{"compound": "Si2 Sn1", "space_group": "Imm2", "method": "DFT-r2SCAN", "ρ_calc [g cm⁻³]": 3.942, "mean distance to the closest neighbouring atom [Å]": 2.437, "unit-cell parameter a [Å]": 4.104, "lattice parameter b [Å]": 12.32, "unit cell dimension c [Å]": 5.827, "mean distance between the tin site and the 4 closest atoms [Å]": 2.589}
{"compound": "Al1 Co1", "space_group": "R-3m", "system": "(0001) in-plane biaxial strain of -2%", "method": "LDA (VWN)", "average DOS within approximately ±0.2 eV of the Fermi level [states/eV per atom]": 0.970, "average electron speed at the Fermi level [10⁵ m/s]": 3.470, "largest on-site spin moment [μB]": 0.000}
{"compound": "Ca1 O4 Zn3", "space_group": "Amm2", "system": "(010) in-plane biaxial strain of +2%", "method": "DFT-PBEsol", "reciprocal of the direction-averaged inverse hole effective mass [m0]": 0.664, "ΔE vs. the undeformed cell [meV atom⁻¹]": 5.796, "average in-plane normal stress (+ tensile, − compressive) [GPa]": 3.498}
{"compound": "Pb3S2Se", "space_group": "P-3m1", "system": "+1.5% uniaxial strain along [11-20]", "method": "DFT-PBEsol", "remark": "doubtful: the gap is so narrow that the bands may be crossed or inverted", "theoretical minimum direct band gap [eV]": 0.180}
{"compound": "Cd2 Pb1 Se1 Te2", "space_group": "Cm", "method": "DFT-PBEsol", "min. optical phonon freq. at Γ (imag. as negative) [cm^-1]": 12.87}
{"compound": "Co2 I1 P1", "space_group": "R-3m", "system": "using the Fe2PI cell parameters", "method": "DFT (LDA)", "average DOS within approximately ±0.2 eV of the Fermi level [states/eV per atom]": 0.711, "average electron speed at the Fermi level [10⁵ m/s]": 2.482}
{"compound": "Li16Sb2N8O", "space_group": "R-3", "system": "at 9 GPa", "method": "DFT-PBE", "effective mass of electrons [m0]": 0.50}
{"compound": "Hf1 O6 Ru1 Sr2", "space_group": "P4/mmm", "method": "DFT-r2SCAN", "remark": "doubtful: it includes the strain energy of another functional's geometry", "ΔEf [eV atom⁻¹]": -2.81}
{"compound": "MnFe2PdNi8", "space_group": "Pmmm", "method": "DFT-PBE", "average DOS within approximately ±0.4 eV of the Fermi level [states/eV per atom]": 0.802, "spin polarization near EF [%]": -32.94, "largest on-site spin moment [μB]": 3.153}
{"compound": "Mg3ZnO4", "space_group": "Cmmm", "system": "-1.2% biaxial strain in the (001) plane", "method": "DFT-PBEsol", "maximum distance from Mg to its first-shell neighbors [Å]": 2.108, "lattice strain Δd/d0 of the (001) planes [%]": 0.676}
{"compound": "CaSrTi2O6", "space_group": "Pmm2", "system": "+2.25% uniaxial strain along [100]", "method": "DFT-PBE", "unit-cell parameter a [Å]": 3.969, "lattice parameter b [Å]": 7.739, "unit cell dimension c [Å]": 4.010, "ρ_calc [g cm⁻³]": 4.306, "mean distance to the closest neighbouring atom [Å]": 2.026, "min. Ca–1NN distance [Å]": 2.443}
{"compound": "Lu1 Sc1 Se8 Ta2", "space_group": "Cm", "method": "DFT-PBEsol", "atomic volume [Å³ per atom]": 26.4}
{"compound": "Hg2 Pt1", "space_group": "P4/mmm", "method": "WC", "average DOS within approximately ±0.2 eV of the Fermi level [states/eV per atom]": 0.340, "average electron speed at the Fermi level [10⁵ m/s]": 9.030}
{"compound": "β-Si3N4", "system": "under uniaxial strain of +1.2% in the [1-100] direction", "experiment": "unstrained Si3N4 (P63/m): volume 10.40 Å³/atom (295 K, diffraction)", "method": "CHGNet 0.3.0 (machine-learned potential)", "atomic volume [Å³ per atom]": 10.7}
{"compound": "Ag2 Al1 Co1", "space_group": "P3m1", "system": "external pressure of 10 GPa", "method": "MACE-MPA-0 (machine-learned potential)", "atomic volume [Å³ per atom]": 14.2}
{"compound": "CoFe", "space_group": "Imma", "system": "+1.6% biaxial strain in the (001) plane, other dimensions held", "experiment": "unstrained Fe0.5Co0.5 (alloy): ordered moment 2.9 μB (for Fe, neutron diffraction)", "method": "DFT-PBEsol", "average DOS within approximately ±0.2 eV of the Fermi level [states/eV per atom]": 0.718, "average electron speed at the Fermi level [10⁵ m/s]": 3.694, "spin polarization near EF [%]": -59.69, "largest on-site spin moment [μB]": 2.636, "ΔE vs. the undeformed cell [meV atom⁻¹]": 8.425, "average in-plane normal stress (+ tensile, − compressive) [GPa]": 7.692}
{"compound": "ordered Hf0.25Zr0.25Ti0.5Si", "space_group": "Pm", "method": "DFT-PBEsol", "unit-cell parameter a [Å]": 5.124, "lattice parameter b [Å]": 3.698, "unit cell dimension c [Å]": 6.673, "ρ_calc [g cm⁻³]": 6.276, "mean distance to the closest neighbouring atom [Å]": 2.522, "cell angle beta (conventional cell) [degrees]": 90.10}
{"compound": "FePtPdNi", "space_group": "Pmmm", "system": "+1.5% biaxial strain in the (010) plane", "method": "DFT-PBEsol", "net spin moment [μB per atom]": 1.16}
{"compound": "K6 Nb1 Se8 V1", "space_group": "R3", "method": "PET-MAD-S 1.6 (machine-learned potential)", "Hill-averaged shear modulus GH [GPa]": 5.12, "E_Hill [GPa]": 14.01, "C11 [GPa]": 22.54, "C12 [GPa]": 17.40, "C13 [GPa]": 12.41, "C33 [GPa]": 29.10}
{"compound": "Cd1 Mn1 Te2", "space_group": "Cmmm", "system": "(100) biaxial strain, ε∥ = +2%, ε⊥ = 0", "method": "DFT-PBEsol", "net spin moment [μB per atom]": 0.00}
{"compound": "Bi1 Hf2 K1 S6", "space_group": "P4/mmm", "method": "DFT-r2SCAN", "effective mass of electrons [m0]": 0.33}
{"compound": "As2 Te3", "space_group": "C2/m", "method": "PBE+D3(BJ)", "min. optical phonon freq. at Γ (imag. as negative) [cm^-1]": 47.29}
{"compound": "Mo1 Ni1 O6 Pb2", "space_group": "Fm-3m", "method": "PBE+U", "largest on-site spin moment [μB]": 1.730}
{"compound": "Al4 Co1 Cu2 Ir1", "space_group": "Cmm2", "method": "MACE-MPA-0 (machine-learned potential)", "min. optical phonon freq. at Γ (imag. as negative) [cm^-1]": 104.4}
{"compound": "As1 Ga4 N2 P1", "space_group": "P3m1", "system": "under uniaxial strain of +0.75% in the [0001] direction", "method": "DFT-PBE", "average Poisson strain [%]": -0.175}
{"compound": "zinc-blende CdS", "space_group": "F-43m", "system": "external pressure of 2 GPa", "experiment": "CdS (cF8, F-43m) at ambient pressure: a = 5.83 Å; CdS (cubic, F-43m) at ambient pressure: density 4.82 g/cm³", "method": "DFT-PBEsol", "unit-cell parameter a [Å]": 5.774, "ρ_calc [g cm⁻³]": 4.984, "mean distance to the closest neighbouring atom [Å]": 2.500, "min. Cd–1NN distance [Å]": 2.500, "maximum distance from Cd to its first-shell neighbors [Å]": 2.500, "relative volume change [%]": -3.069}
{"compound": "ε-InSe", "experiment": "band gap 1.31 eV (4 K, near-band-edge photoluminescence peak)", "method": "PBE0", "theoretical minimum direct band gap [eV]": 1.599}
{"compound": "ZrSiC2", "space_group": "R3m", "system": "on the lattice of TiSiC2", "method": "DFT-PBEsol", "remark": "doubtful", "ε(0)": 21.2}
{"compound": "Cu2ZnSnS3Se", "space_group": "C2", "method": "DFT-PBEsol", "energy per atom referenced to the P1-ordered phase with 50% unlike pairs [meV atom⁻¹]": 0.904}
{"compound": "ordered Hf0.5Zr0.5C", "space_group": "P4/mmm", "method": "rev-vdW-DF2", "average DOS within approximately ±0.2 eV of the Fermi level [states/eV per atom]": 0.138}
{"compound": "ordered Mg0.25Cd0.25Zn0.5O", "space_group": "R3m", "system": "(0001) in-plane biaxial strain of -1.5%", "method": "DFT-PBE", "atomic volume [Å³ per atom]": 13.1}
{"compound": "Ag2 O4 Pb1 Pd1", "space_group": "I-4m2", "system": "external pressure of 1.5 GPa", "method": "DFT-PBEsol", "atomic volume [Å³ per atom]": 13.2}